Computed values

| Compound | Symmetry | System | Method | Calculated minimum direct energy gap [eV] | lab value |
|---|---|---|---|---|---|
| rhombohedral Al2SeS | R3m | - | GW (G0W0 from PBE) | 3.554 | - |
| cubic BAs | - | - | GW (G0W0 from LDA) | 4.156 | smallest direct gap = 4.12 eV (zinc blende, 300 K, spectroscopic ellipsometry) |
| tetragonal SrAl2PbO6 | I-42m | - | HSE06 | 1.072 | - |
| NaLiGe2Ta2O10 | C2 | at 4 GPa | PBEsol | 3.470 | - |
| rhombohedral InAlO3 | R-3 | - | HSE06@PBE | 4.154 | - |
| tetragonal B12PbSn | P4/mmm | at 6 GPa | HSE06@PBE | 1.406 | - |
| monoclinic AgAsO3 | C2/c | +5.4% shear strain between [100] and [010] | PBE0@PBE | 3.026 | - |
| trigonal Ge2Si | P3m1 | +3% biaxial strain in the (0001) plane | GFN1-xTB (tight binding) | 0.373 | - |
| tetragonal GeO2 | - | -0.8% uniaxial strain along [100] | HSE06@PBE | 3.445 | unstrained GeO2 (rutile, P42/mnm): band gap = 4.68 eV |
| tetragonal BaSnHf2O6 | P4/mmm | - | PW91 | 3.176 | - |
| K2NiF4-type Sr2ZrO4 | - | -0.5% uniaxial strain along [110] | revPBE | 3.411 | - |
| rhombohedral CaPbS2 | R-3m | - | rSCAN | 2.128 | - |
| SnGe4Si | Imm2 | +1% biaxial strain in the (001) plane | HSE06 | 0.388 | - |
| monoclinic HfGe2N4 | Pm | - | GLLB-SC | 2.631 | - |
| rutile TiO2 | P42/mnm | +3% biaxial strain in the (001) plane | HSE06 | 3.339 | unstrained TiO2 (rutile, P42/mnm): smallest direct gap = 3.2 eV |
| trigonal Ga8TeSe7 | P3m1 | -2.4% biaxial strain in the (0001) plane, other dimensions held | HSE06@PBE | 1.273 | - |
| cubic HfS2 | Fd-3m | +2% biaxial strain in the (111) plane, other dimensions held | GLLB-SC | 1.734 | - |
| Ga2TiO5 | C2/c | - | PBEsol | 2.496 | - |
| rhombohedral Li4PCl | R-3m | - | PBEsol | 0.677 | - |
| tetragonal SnO2 | P42/nmc | - | HSE03 | 2.394 | SnO2 (P42/mnm): band gap = 3.59 eV |
| rhombohedral LuIn2GaO6 | R3 | - | r2SCANh | 3.442 | - |
| monoclinic MgSiO3 | Cm | - | HSE06@PBE | 3.612 | MgSiO3 (enstatite, Pbca): band gap = 8.8 eV (300 K, normal-incidence specular reflectance) |
| tetragonal BaCaZr2O6 | P4/mmm | at 10 GPa | HSE06@PBE | 5.510 | - |
| In3GaSe2S2 | R3m | +2.4% biaxial strain in the (0001) plane | rev-vdW-DF2 | 0.270 | - |